Simulation summary

HSE06 run on delafossite CuInO2 [No. 166], uniaxial strain ∥ [1-100]: -1.5%, transverse dimensions constant finished: calculated min. direct gap = 2.694 eV
HLE17 run on Ge4S2SeTe [No. 123] finished: calculated min. direct gap = 0.196 eV
SOGGA11-X run on Ca2PbCl6 [No. 162], +1.5% equibiaxial strain in (0001), other strain components zero finished: calculated min. direct gap = 6.647 eV
TPSS run on Rb3RhH6 [No. 225], at 6 GPa finished: calculated min. direct gap = 3.683 eV
PBE0 run on YAlO2S [No. 99], -2.4% (001) biaxial strain finished: calculated min. direct gap = 5.405 eV, median energy of optical transitions = 10.12 eV
TASK run on SrSbAsO6 [P312] finished: calculated min. direct gap = 5.015 eV
LDA run on Bi2SbGaS6 [No. 160], at 1.5 GPa (remark: doubtful: the gap is so narrow that the bands may be crossed or inverted) finished: calculated min. direct gap = 0.326 eV
PBEsol run on wurtzite-kesterite Cu2ZnSiS4, -3% (001) biaxial strain finished: calculated min. direct gap = 1.686 eV; vs measured: unstrained Cu2ZnSiS4 (wurtz-stannite, Pmn21): smallest direct gap 3.48 eV (single crystal, E parallel to c, extrapolated to 0 K, piezoreflectance)
HSE06 run on CsClF [I4/mmm] finished: calculated min. direct gap = 4.837 eV
HSE06 run on pyrochlore Bi2Sn2O7, [110] axis strained uniaxially by +1% finished: calculated min. direct gap = 4.185 eV, median energy of optical transitions = 7.382 eV
rVV10 run on C2H6Zn [No. 14] finished: calculated min. direct gap = 4.151 eV
GW (G₀W₀@PBEsol) run on Ba2SbTaO6 [No. 148], at 6 GPa finished: calculated min. direct gap = 2.363 eV
HSE06 run on PbMg2SeTe2 [No. 156], at 2 GPa finished: calculated min. direct gap = 1.562 eV
r2SCAN0 run on ZnGa2Se4 [No. 227] finished: calculated min. direct gap = 2.571 eV; vs measured: ZnGa2Se4 (defective stannite, I-42m): band gap 2.32 eV (single crystal, 298 K, optical absorption)
HSE06 run on Na2ZnSiSe4 [No. 82], at 2 GPa finished: calculated min. direct gap = 3.355 eV, harmonic mean of the directional hole effective masses = 0.533 mₑ
PBE0 run on TiSi3O8 [P2/m], +0.5% biaxial strain in the (001) plane finished: calculated min. direct gap = 3.572 eV
N12-SX run on In2Al3P3S3 [Pmm2] finished: calculated min. direct gap = 2.485 eV
revM11 run on Ba3SrPd4Te4 [No. 5], +1.5% (010) biaxial strain finished: calculated min. direct gap = 4.783 eV
LDA run on CIN [No. 129], cell parameters taken from CBrN finished: calculated min. direct gap = 4.062 eV
DD-RSH-CAM run on ordered InSe0.5S0.5 [No. 10] finished: calculated min. direct gap = 1.889 eV
HSE06 run on Hg3S2Se [No. 186], at 2 GPa finished: calculated min. direct gap = 0.165 eV
mTASK run on RbVBr6 [F-43m], +3% uniaxial strain along [001] finished: calculated min. direct gap = 0.941 eV
r2SCAN run on ilmenite-type MgGeO3, uniaxial strain ∥ [1-100]: -1.5%, transverse dimensions constant finished: calculated min. direct gap = 5.085 eV; vs measured: unstrained MgGeO3 (Pbca): optical gap 5.68 eV (polycrystal, 295 K, diffuse reflectance)
HSE06 run on HfSn2S5Se [No. 8], at 1.5 GPa finished: calculated min. direct gap = 1.834 eV
GW (G₀W₀@r2SCAN) run on In3Ga4AlP8 [No. 6] finished: calculated min. direct gap = 1.850 eV, median energy of optical transitions = 5.328 eV
r2SCAN run on Mg2Zn5S5Se2 [No. 160] finished: calculated min. direct gap = 2.267 eV
r2SCAN run on Al4InP2Sb3 [No. 44], [001] axis strained uniaxially by +0.75% finished: calculated min. direct gap = 1.079 eV
GW (G₀W₀@r2SCAN) run on Cs2SrSnGeTe4 [No. 8] finished: calculated min. direct gap = 1.674 eV
HISS run on C6H4ClNO2 [No. 2], at 1.5 GPa finished: calculated min. direct gap = 4.928 eV, harmonic mean of the directional hole effective masses = 6.559 mₑ
r2SCAN run on chalcopyrite CdGeP2, +3% (001) biaxial strain finished: calculated min. direct gap = 1.000 eV; vs measured: unstrained CdGeP2 (I-42d): band gap 1.8 eV (0 K)
HSE06 run on Ba2Ag2Te2Se [No. 12] finished: calculated min. direct gap = 2.012 eV
HSE12 run on GaSCl [Amm2], +1.5% biaxial strain in the (001) plane finished: calculated min. direct gap = 4.679 eV